DFT results

Q: What does r2SCAN+SOC give for the neutral Al vacancy in CaIrGaAl in R3m (relative to the pure elements, supercell of 52 atoms)?
A: The formation enthalpy is 2.50 eV.

Task: estimate the r2SCAN+rVV10 result for BeGeN2 (010) in Pna21 (8.9 Å slab).
Answer: surface energy 2.36 J m⁻²

Q: What does LDA give for a Cd substitutional on In (site 2 of 3) in In3Al3P5As in P1 (on 1 of 6 sublattice sites) (remark: doubtful: it includes the strain energy of another functional's geometry)?
A: The substitution energy E_sub is 1.11 eV.

Task: estimate the HISS+SOC result for the (010) surface of Ag2SiSe3 in P21/c (6.9 Å film).
Answer: ionization potential (IP) 6.32 eV

Task: estimate the BLYP result for a Sr substitutional on Ba in BaTiBi3 in P63/mmc (on 1 of 6 sublattice sites) (remark: doubtful: it includes the strain energy of another functional's geometry).
Answer: substitution energy E_sub 0.54 eV

Q: What does HSE06 give for GaAs (100) in P42/mnm (17.3 Å slab)?
A: The calculated band gap is 1.64 eV.
Measurements on bulk GaAs (zincblende, F-43m) find a band gap of 1.43 eV.

Q: What does r2SCAN+rVV10 give for the (0001) surface of Ir3Rh in P63/mmc (4.4 Å film)?
A: The density of states N(E) averaged over approximately E_F ± 0.2 eV is 1.413 states/eV per atom.

Q: What does r2SCAN+rVV10 give for Ge substituting for Al in NbCo3Al2 in P4/mmm (1 in 8)?
A: The density of states N(E) averaged over approximately E_F ± 0.4 eV is 0.469 states/eV per atom.

Q: What does PBEsol give for CrRh in Cmmm?
A: The density of states N(E) averaged over approximately E_F ± 0.2 eV is 1.021 states/eV per atom, the average Fermi velocity is 2.740 10⁵ m/s, the shear modulus (VRH average) is 80.80 GPa, the Hill-averaged Young's modulus is 221.3 GPa, the Poisson's ratio (Hill) is 0.369 and the speed of sound (longitudinal, polycrystalline) is 6.144 km s⁻¹.

Task: estimate the PBEsol result for a Fe substitutional on Ni in Ir4NiCuGa2 in P4/mmm (on 1 of 4 sublattice sites).
Answer: density of states N(E) averaged over approximately E_F ± 0.4 eV 0.826 states/eV per atom, degree of spin polarisation around E_F -4.63 %, total spin magnetic moment of the cell 8.851 μ_B and largest atomic spin magnetic moment 3.163 μ_B

Q: What does r2SCAN give for a La substitutional on Ca in CaPbHf2O6 in Imm2 (on 1 of 4 sublattice sites)?
A: The a is 5.774 angstrom, the unit-cell edge length b is 8.081 angstrom, the cell length c is 5.803 angstrom, the ⟨d_NN⟩ (dopant site, 5-fold coordination) is 2.484 angstrom and the relative change in mean atomic volume is 1.127 %.

Q: What does PBEsol give for neutral interstitial H in ordered HfS1.5Se0.5 in P21/m (relative to the pure elements, supercell of 24 atoms) (remark: doubtful: it includes the strain energy of another functional's geometry)?
A: The formation enthalpy is 0.63 eV.

Q: What does r2SCAN give for Ti6CSb2 (111) in Fm-3m (14.3 Å slab)?
A: The E_vac − E_F is 4.02 eV.

Q: What does r2SCAN+SOC give for Nb6CN2 (10-10) in P-31m (18.4 Å slab)?
A: The calculated band gap is 0.00 eV.

Task: estimate the HSE06 result for the neutral Se vacancy (site 2 of 2) in Y6SiAs2Se3 in C2/m (supercell of 36 atoms).
Answer: density of states N(E) averaged over approximately E_F ± 0.4 eV 0.263 states/eV per atom

Q: What does PBEsol give for Hf4Ir3RhCo4Ga4 in P-43m?
A: The formation energy per atom is -0.66 eV/atom.

Task: estimate the r2SCAN+D3(BJ) result for the neutral Se vacancy (site 6 of 7) in Sn2Ge2SSe7 in P3m1 (relative to the pure elements, supercell of 36 atoms).
Answer: formation enthalpy 1.49 eV

Q: What does HSE06 give for Cu2ZnSiS2Te2 in Fmm2?
A: The calculated maximum gap around the Fermi energy is 0.960 eV and the calculated highest occupied to lowest unoccupied eigenvalue gap is 0.960 eV.

Task: estimate the PET-OMat-S (machine-learned potential) result for Mo2RhNi (110) in Pmmm (8.8 Å slab).
Answer: surface energy 2.22 J m⁻²

Task: estimate the HSE06 result for Cd3HgS3Te in Pmm2 (remark: doubtful: it includes the strain energy of another functional's geometry).
Answer: formation energy per atom -0.57 eV/atom

Q: What does r2SCAN give for a Nb substitutional on Si in pyrite-type SiN2 (on 1 of 16 sublattice sites)?
A: The total spin magnetic moment of the cell is 1 μ_B.

Task: estimate the r2SCAN result for 2H-Au (11-20) (7.2 Å slab) (remark: doubtful).
Answer: surface energy 1.01 J m⁻²
When Au (Fm-3m) is measured, the mean surface energy is 1.39 J/m² (polycrystal).

Q: What does SevenNet-l3i5 (machine-learned potential) give for LaZn2GaGe (010) in Imm2 (8.6 Å slab)?
A: The surface energy is 0.64 J m⁻².

Q: What does HSE06+D3 give for InGaAl4Se6 in Cm?
A: The CBM effective mass is 0.33 m0.

Q: What does r2SCAN+D3(BJ)-ATM give for RbKSc2As2O (100) in I4mm (4.3 Å slab)?
A: The calculated lowest direct band-gap energy E_dir is 1.065 eV.

Task: estimate the rVV10 result for a 2D sheet of PbZnSeTe in P3m1 (3-layer slab).
Answer: energy of cleavage 0.40 J m⁻²

Task: estimate the r2SCAN result for VCr (010) in Cmmm (6.2 Å slab).
Answer: density of states N(E) averaged over approximately E_F ± 0.2 eV 1.145 states/eV per atom

Task: estimate the r2SCAN result for a Nb substitutional on Fe (8-fold site) in eta-Fe5Si3 (on 1 of 20 sublattice sites).
Answer: a 6.765 angstrom, cell length c 4.761 angstrom, ⟨d_NN⟩ (dopant site, 8-fold coordination) 2.508 angstrom and relative change in mean atomic volume 3.968 %

Task: estimate the PBEsol result for Cs2LiIrBr6 in P-3m1.
Answer: bulk modulus B_0 11 GPa

Q: What does r2SCAN give for the neutral Hf vacancy in Hf2PdAl3 in P63/mmc (supercell of 36 atoms)?
A: The avg. 1NN radial relaxation around the defect (+ outward, − inward) is 0.006 angstrom and the largest displacement magnitude among host-lattice atoms is 0.095 angstrom.

Q: What does r2SCAN give for Cu2Sb-type MnAlGe?
A: The density of states N(E) averaged over approximately E_F ± 0.4 eV is 0.357 states/eV per atom, the degree of spin polarisation around E_F is 27.25 % and the largest atomic spin magnetic moment is 2.383 μ_B.
In the lab, it shows an ordered moment of 1.4 μB (powder, for Mn, neutron diffraction).

Q: What does r2SCAN+rVV10 give for Co2Pt2NiAl (010) in C2/m (3.7 Å slab)?
A: The total magnetic moment per atom is 0.81 μ_B/atom.